First-principles data

crystal	symmetry	system	method	volume [Å³/atom]	observed
HfSH2	R3m	-	HSE06	10.8	-
B3N2P	Imm2, no. 44	-1% biaxial strain in the (100) plane	r2SCAN	7.6	-
ZrHfBr5Cl	Cm, no. 8	-	r2SCAN+D3(BJ)	30.2	-
B2 SrTe	-	-	PET-OMAD-S (machine-learned potential)	32.4	-
B1 InN	-	-0.5% uniaxial strain along [111]	PET-OMAD-S (machine-learned potential)	12.5	unstrained InN (P63mc): volume = 15.39 Å³/atom (diffraction)
IrScSi3	I4mm, no. 107	-	PBEsol	16.0	-
CdPSeTe2	C2/m	-	rVV10	29.8	-
TiZr2S3H3I3	Cm, no. 8	-	r2SCAN+D3(BJ)-ATM	19.1	-
MgH4O2Br2	C2/m, no. 12	-	r2SCAN	15.9	-
NaS	P-6m2, no. 187	-	LDA	20.9	NaS (R-3m): volume = 26.23 Å³/atom (diffraction)
AlZn2Ba2	Immm, no. 71	-	PET-MAD-S 1.6 (machine-learned potential)	30.0	-
IrEuGe2	R-3m, no. 166	-	HSE06	20.4	-
SnZrSc	I4mm, no. 107	-	PBEsol	21.7	-
InGeGaTe3	Fmm2, no. 42	-	BEEF-vdW	30.2	-
AlB2-type ZrB2	-	-	MACE-MPA-0 (machine-learned potential)	10.4	volume = 10.18 Å³/atom (diffraction)
InGa2B2As5	R3m	-	HSE12s	20.0	-